According to PET-OMat-S (machine-learned potential), Hf3Si3N8 in Pm has an average volume per atom of 13.6 Å³/atom.
In experiments on Pd (Fm-3m), the shear modulus is 43 GPa (polycrystal), the Young's modulus is 112 GPa, the C11 is 227.1 GPa (cubic, single crystal) and the C12 is 176.04 GPa (single crystal, 300 K). At the DFT (r2SCAN) level, face-centered cubic palladium shows an electronic DOS in a window of about ±0.2 eV centered on the Fermi energy of 2.076 states/eV per atom, a ⟨vF⟩ of 2.880 10⁵ m/s, a modulus of rigidity (Hill average) of 41.31 GPa, a modulus of elasticity (Hill average) of 115.4 GPa, a C11 of 216.8 GPa and a C12 of 170.9 GPa.
According to vdW-DF-C09, KLaTi2O6 in Amm2, no. 38 (+2% (001) biaxial strain, out-of-plane dimension fixed) has a strain energy Es of 13.12 meV atom⁻¹ and an average in-plane stress (σxx + σyy)/2 (tensile > 0) of 8.302 GPa.
At the DFT-PBEsol level, PbSi9 in C2, no. 5 shows an average volume per atom of 16.6 Å³/atom.
According to PET-OMAD-S (machine-learned potential), Ta2Nb2AsBi3 in C2, no. 5 has a compression modulus of 131 GPa.
At the DFT-PBE level, VCoAg in Imm2, no. 44 (-1.5% (001) biaxial strain) (remark: doubtful) shows an electronic DOS in a window of about ±0.2 eV centered on the Fermi energy of 1.148 states/eV per atom, a ⟨vF⟩ of 1.701 10⁵ m/s, a strain energy Es of 3.751 meV atom⁻¹ and an average in-plane stress (σxx + σyy)/2 (tensile > 0) of -2.216 GPa.
At the PET-OMAD-S (machine-learned potential) level, Ge3N4 in I-43d (+0.75% biaxial strain in the (111) plane) shows a strain energy Es of 1.662 meV atom⁻¹ and an average in-plane stress (σxx + σyy)/2 (tensile > 0) of 3.113 GPa.
Experimentally, PbS0.5Se0.5 (alloy, Fm-3m) has a band gap of 0.33 eV (300 K). At the GW (G0W0@PBE) level, ordered PbS0.5Se0.5 in R-3m, no. 166 shows a computed electronic band gap of 0.82 eV.
According to DFT-PBEsol, Lu2RuCoC2 in Pmmm, no. 47 has an electronic DOS in a window of about ±0.2 eV centered on the Fermi energy of 0.509 states/eV per atom.
Measurements on PbBr2 (Pnma) find an optical gap of 3.93 eV (8 K, two-photon excitation spectroscopy). At the GW (G0W0@PBE) level, lead bromide in Cmce, no. 64 shows a computed electronic band gap of 3.69 eV.
When VRu (Pm-3m) is measured, the volume is 13.50 Å³/atom (diffraction). At the DFT (LDA) level, CsCl-type VRu shows an average volume per atom of 12.8 Å³/atom.
According to DFT-PBEsol, Ba4Ta2O9 in P63/m (-1.2% biaxial strain in the (0001) plane) has an out-of-plane strain normal to (0001) of 1.269 %.
At the PET-OMAD-S (machine-learned potential) level, ordered Ta0.5Nb0.5C in P-6m2, no. 187 (at 5 GPa) shows an average volume per atom of 12.7 Å³/atom.
According to DFT-PBE, Hf2Ti2VSi3 in Pm, no. 6 (-1.5% (010) biaxial strain) has a unit cell dimension a of 5.132 Å, a b lattice parameter of 3.765 Å, a unit cell dimension c of 6.759 Å, a density of 7.478 g/cc, an average nearest-neighbor distance of 2.545 Å and a smallest first-neighbour distance of hafnium of 2.645 Å.
According to GW (G0W0@LDA), zincblende tin carbide has a computed electronic band gap of 1.40 eV.
According to DFT (r2SCAN), Na2Te3 in Cmce, no. 64 (remark: doubtful: it includes the strain energy of another functional's geometry) has an enthalpy of formation of -0.65 eV/atom.
At the DFT-PBE level, ordered In0.25Ga0.75As in P-43m, no. 215 shows an average volume per atom of 25.3 Å³/atom.
At the PET-MAD-S 1.6 (machine-learned potential) level, ZnZrN2 in Ima2, no. 46 shows an enthalpy of formation of -0.71 eV/atom.
According to SevenNet-l3i5 (machine-learned potential), ordered Cd0.5Zn0.5S0.75Se0.25 in P3m1, no. 156 has a modulus of rigidity (Hill average) of 17.26 GPa, a modulus of elasticity (Hill average) of 46.96 GPa, a C11 of 75.54 GPa, a C12 of 44.79 GPa, a C13 of 39.95 GPa and a C33 of 107.9 GPa.
At the PBE0@PBE level, CdZnSn2O6 in R3 (-0.5% biaxial strain in the (0001) plane) shows a computed electronic band gap of 3.70 eV.
At the DFT-PBEsol level, InGa5As6 in P3m1, no. 156 (uniaxial strain ∥ [0001]: -3%) shows a unit cell dimension a of 4.059 Å, a unit cell dimension c of 19.44 Å, a density of 5.465 g/cc, an average nearest-neighbor distance of 2.435 Å, a smallest first-neighbour distance of arsenic of 2.409 Å and a distance from arsenic to the furthest atom in its first coordination sphere of 2.586 Å.
According to PW91, Mn2FeCo in P4mm, no. 99 (+0.75% (110) biaxial strain) has a computed electronic band gap of 0.00 eV.
At the r2SCAN0 level, Cu3TaAs2I2 in Cmm2, no. 35 (at 3 GPa) shows a computed minimum vertical band gap of 2.212 eV.
At the DFT-PBEsol level, GaScN2 in P-4m2 shows a low-frequency dielectric constant of 12.3.
At the HSE06@PBE level, ordered GeS0.5Se0.25Te0.25 in Pm, no. 6 (+2% (001) biaxial strain) shows a computed minimum vertical band gap of 1.243 eV.
At the DFT-PBEsol level, ScGa2AlO6 in R3, no. 146 (-2.25% (0001) biaxial strain) (remark: without LO-TO splitting) shows a highest-frequency Γ mode without LO–TO splitting of 703 cm-1.
At the PET-OMat-S (machine-learned potential) level, TiMoN2 in P-6, no. 174 (+1.6% (0001) biaxial strain, out-of-plane dimension fixed) shows a strain energy Es of 10.79 meV atom⁻¹ and an average in-plane stress (σxx + σyy)/2 (tensile > 0) of 9.697 GPa.
At the SevenNet-l3i5 (machine-learned potential) level, ordered CdS0.5Se0.5 in R3m, no. 160 ([11-20], [0001] shear strain component = +1.8%) shows a strain energy Es of 0.378 meV atom⁻¹ and a shear stress σs of 0.240 GPa.
At the PBEsol+D3(BJ) level, GaBP2 in R3m shows an average volume per atom of 15.6 Å³/atom.
At the DFT-PBE level, a nanosheet of ZrVS4 shows a net magnetic moment μ of 0.17 μB/atom.
At the DFT-PBE level, ilmenite sodium niobate (under uniaxial strain of +2% in the [11-20] direction, other dimensions fixed) shows a strain energy Es of 3.090 meV atom⁻¹ and a σ_uniaxial (tensile > 0) of 3.684 GPa.
At the SevenNet-l3i5 (machine-learned potential) level, ordered In0.5Ga0.5Te in P4/mmm, no. 123 (remark: without LO-TO splitting) shows a highest-frequency Γ mode without LO–TO splitting of 118 cm-1.